BEEF-vdW gives Ba3Tb2P4S16 (Pbcn) a lattice parameter along the a axis of 19.521 Å, a lattice parameter b of 10.466 Å and a c-axis lattice parameter of 12.860 Å. In the lab, Ba3Tb2P4S16 (Pbcn) shows a = 19.113, b = 10.261, c = 12.616 Å (293 K, diffraction, on the paper's own axes).
PBE gives Cr2O3 (R-3c) (remark: in its own antiferromagnetic order) a magnetic moment of 0.00 μB per atom.
BEEF-vdW predicts that gamma'-molybdenum monocarbide has a C33 of 461 GPa, a C44 of 156 GPa and a C66 of 175 GPa.
PBE0 predicts that half-Heusler HfCoSb (F-43m, No. 216) has a bulk modulus of 159 GPa.
revTPSS gives rubidium tetrachloroaurate(III) (C2/c, No. 15) a heat of formation of -0.93 eV/atom. Measurements on it find a formation enthalpy of -614 kJ/mol (isoperibol solution calorimetry).
LDA predicts that tetragonal potassium hydrogen fluoride has a heat of formation of -2.52 eV/atom. As measured, KHF2 (I4/mcm) has a formation enthalpy of -928.4 kJ/mol, or -2.406 eV/atom (298 K).
HISS gives spinel zinc cobaltite (DFT+U geometry obtained with the r2SCAN functional) a theoretical energy band gap of 5.06 eV. As measured, ZnCo2O4 (Fd-3m) has an optical gap of 2.26 eV (film, optical transmission).
optB86b-vdW gives fluorite CdF2 (Fm-3m) a theoretical energy band gap of 2.98 eV. As measured, CdF2 (Fm-3m) has a band gap of 8.0 eV (approximate).